rocksalt strontium telluride (Fm-3m, no. 225) by HSE03 -> calculated smallest direct gap 3.035 eV [expt.: smallest direct gap 3.6 eV (optical spectroscopy)]
anatase (titanium dioxide), -1.5% biaxial strain in the (001) plane by Buckingham (force field) -> energy relative to the unstrained cell 7.016 meV/atom, mean in-plane stress, positive in tension -6.692 GPa
cubic Li2RhAl (F-43m, no. 216), +2.4% uniaxial strain along [110] by MACE-MPA-0 (machine-learned potential) -> volume 13.8 Å³ per atom [expt.: unstrained Li2RhAl (F-43m): volume 13.57 Å³/atom (diffraction)]
Ga2AlAs3 (Imm2) by PBEsol -> lattice constant a 4.028 Å, lattice constant b 12.07 Å, lattice constant c 5.681 Å, density 4.705 g/cm³, mean distance to the nearest neighbour 2.461 Å, shortest distance from Al to its first shell of neighbours 2.458 Å
cesium silver antimony chloride double perovskite (Fm-3m, no. 225) by PBEsol -> lattice constant a 10.57 Å, density 3.987 g/cm³, mean distance to the nearest neighbour 2.859 Å, shortest distance from Cs to its first shell of neighbours 3.736 Å, longest distance from Cs to its first shell of neighbours 3.736 Å [expt.: a = 10.664 Å (213 K, diffraction)]
trigonal Ga4TeSe3 (P3m1, no. 156), -2.4% uniaxial strain along [11-20] by PBE+rVV10L (remark: doubtful) -> mean electron effective mass 0.09 electron masses
wurtzite aluminum nitride (P63mc, no. 186), -0.5% uniaxial strain along [1-100] by PBEsol -> volume 10.4 Å³ per atom [expt.: unstrained AlN (P63mc): volume 10.43 Å³/atom (diffraction)]
tetragonal TaSbS5 (I4mm, no. 107) by r2SCAN -> density of states within about 0.2 eV of the Fermi level 0.426 states/eV per atom
Mo2SeTe3 (P3m1), -3% uniaxial strain along [0001] by GW (G0W0 from PBE) (remark: doubtful) -> calculated band gap 0.79 eV
orthorhombic InGaAlN3 (Imm2, no. 44) by PBEsol -> lowest optical phonon at the zone centre (negative if imaginary) 127.3 cm⁻¹
2H-copper scandium oxide by GLLB-SC -> calculated smallest direct gap 4.835 eV [expt.: CuScO2 (3-layer polytype, R-3m): optical gap 3.88 eV (powder, UV-vis absorption spectra)]
tetragonal Sr2ZrHfO6 (P4/mmm, no. 123), at 8 GPa by r2SCAN (remark: doubtful) -> hole mass (harmonic mean over directions) 1.220 m_e
tetragonal AuLiSe (P4/mmm, no. 123) by PET-OMAD-S (machine-learned potential) -> formation energy -0.31 eV per atom
RbAuO2 (Cmcm), +2.4% biaxial strain in the (001) plane, other dimensions held by PBEsol -> mean distance to the nearest neighbour 2.222 Å, shortest distance from Rb to its first shell of neighbours 2.856 Å, longest distance from Rb to its first shell of neighbours 3.050 Å
monoclinic Mn3SSe2 (C2/m, no. 12), +3% biaxial strain in the (010) plane by LAK -> net magnetic moment 0.00 μB per atom
hexagonal YTaSe2Te2 (P-6m2, no. 187), on the lattice of YVSe2Te2 by r2SCAN -> density of states within about 0.4 eV of the Fermi level 0.682 states/eV per atom
vanadium disulfide (VS2), sheet, +3% uniaxial strain in its plane, at right angles to a shortest lattice vector by SevenNet-0 (machine-learned potential) (remark: without LO-TO splitting) -> highest zone-center phonon frequency 340 cm⁻¹
orthorhombic zinc gallium selenide (ZnGa2Se4) (Ama2, no. 40), -1% biaxial strain in the (001) plane by PBEsol -> longest distance from Se to its first shell of neighbours 2.489 Å, strain normal to the (001) plane 1.006 %
NaPb2O6I (Fm-3m) by optB88-vdW (remark: doubtful: it includes the strain energy of another functional's geometry) -> formation energy -0.98 eV per atom
SnZnSi2O6 (C2/c) by r2SCAN (remark: doubtful) -> mean electron effective mass 1.17 electron masses
21R-silicon carbide by non-SCC DFTB (tight binding) -> energy relative to the P63mc (form 1) structure 0.57 meV/atom
La3YO6 (P3m1), +0.5% biaxial strain in the (0001) plane by PBE -> energy relative to the unstrained cell 0.495 meV/atom, mean in-plane stress, positive in tension 1.081 GPa
Ga6PAs5 (P3m1) by PET-OMat-S (machine-learned potential) -> lowest optical phonon at the zone centre (negative if imaginary) 38.35 cm⁻¹
monoclinic indium niobate (InNbO4) (P2/c, no. 13) by PBEsol -> volume 12.0 Å³ per atom [expt.: volume 11.96 Å³/atom (diffraction)]